## CuZnS2 [P3m1]
SevenNet-l3i5 (machine-learned potential) results
remark: without LO-TO splitting
ω_max(Γ): 299 1/cm

## HfTiGe2O8 [I-4], ε_biax = -0.8% in the (001) plane
PBEsol+DMFT results
computed E_gap: 4.0 eV

## CsSnSbBr6 [P312]
DFT-PBEsol results
bulk modulus B0: 10 GPa

## Mn3Al5 [Cmmm], +0.75% biaxial strain in the (001) plane
DFT-PBEsol results
density of states N(E) averaged over approximately EF ± 0.4 eV: 0.549 states/eV per atom
largest on-site spin moment: 2.326 μB
total energy per atom referenced to zero strain: 0.846 meV/atom
half-trace of the in-plane stress tensor (compression negative): 1.477 GPa

## ScNiBi2 [P4/nmm], at 0.5 GPa
DFT (LDA) results
density of states N(E) averaged over approximately EF ± 0.2 eV: 0.636 states/eV per atom

## BiNb2Te3 [P-3m1]
SCAN+rVV10 results
computed E_gap: 0.0 eV

## Rh8Au [I4/mmm]
DFT-r2SCAN results
remark: doubtful: it includes the strain energy of another functional's geometry
heat of formation: 0.1 eV per atom

## iron monoboride [P-6m2], +1.5% uniaxial deformation along [1-100]
DFT-HSE06 results
density of states N(E) averaged over approximately EF ± 0.2 eV: 0.277 states/eV per atom
mean Fermi velocity ⟨vF⟩: 5.638 10⁵ m/s
total energy per atom referenced to zero strain: 2.489 meV/atom
uniaxial tensile stress (negative in compression): 6.747 GPa

## AlSbSe2Te [P3m1]
DFT (LDA) results
average volume per atom: 25 A^3/atom

## CaBi2ZrO6 [P-6m2]
DFT-HSE06 results
average volume per atom: 16 A^3/atom

## HfV5 [Cmmm]
WC results
density of states N(E) averaged over approximately EF ± 0.2 eV: 1.715 states/eV per atom

## La6P2SbAs3 [Cm]
DFT-r2SCAN results
computed E_gap: 0.0 eV

## Ti7CoCu8 [Pmm2], -3% uniaxial deformation along [001]
DFT-r2SCAN results
unit cell dimension a: 3.131 angstrom
b lattice parameter: 12.35 angstrom
c-axis lattice parameter: 5.646 angstrom
crystallographic density Dx: 6.867 g/cm3
mean nearest-neighbour distance: 2.527 angstrom
minimum first-shell coordination distance d_min of Co: 2.450 angstrom

## Nb2PtCo3 [R-3m]
DFT-PBEsol results
remark: doubtful: the average over energy may be far from the value at the Fermi level itself, and can even change the other way
density of states N(E) averaged over approximately EF ± 0.2 eV: 1.489 states/eV per atom

## GaAl3BP5 [R3m], ε_biax = -1% in the (10-10) plane
DFT-PBEsol results
orientationally averaged effective hole mass (harmonic average): 0.309 m0
total energy per atom referenced to zero strain: 2.314 meV/atom
half-trace of the in-plane stress tensor (compression negative): -1.974 GPa

## MgIn2SeSTe2 [Pc]
MACE-MPA-0+D3(BJ) (machine-learned potential) results
average volume per atom: 31 A^3/atom

## TlPdF3 [Pm-3m]
DFT-r2SCAN results
average volume per atom: 16 A^3/atom

## zirconium monotelluride [Fm-3m]
PET-OMAD-S (machine-learned potential) results
bulk modulus B0: 97 GPa

## scheelite-type lead tungstate [I4_1/a], +0.5% uniaxial deformation along [001]
GLLB-SC results
computed Eg (direct): 5.279 eV
experiment: unstrained PbWO4 (scheelite, I41/a): band gap = 3.9 eV

## ordered Mo0.5W0.5Si2 [P4/nmm]
revTPSS results
density of states N(E) averaged over approximately EF ± 0.4 eV: 0.106 states/eV per atom

## LaCuF4 [P4/mmm]
PBEsol+U+D3(BJ) results
average volume per atom: 14 A^3/atom

## CaAu4In2 [I4/mmm]
N12 results
heat of formation: -0.3 eV per atom

## Ti5Ir [C2/m]
PET-MAD-S 1.6 (machine-learned potential) results
Voigt–Reuss–Hill shear modulus: 58.39 GPa
VRH Young's modulus: 152.0 GPa
Hill-averaged Poisson ratio: 0.301
polycrystalline longitudinal sound velocity: 5.307 km s⁻¹
polycrystalline transverse sound velocity: 2.830 km s⁻¹
Debye characteristic temperature from elastic data: 370.6 K

## thallium lead iodide [Cmcm]
DFT-r2SCAN results
average volume per atom: 42 A^3/atom
experiment: volume = 40.81 Å³/atom (diffraction)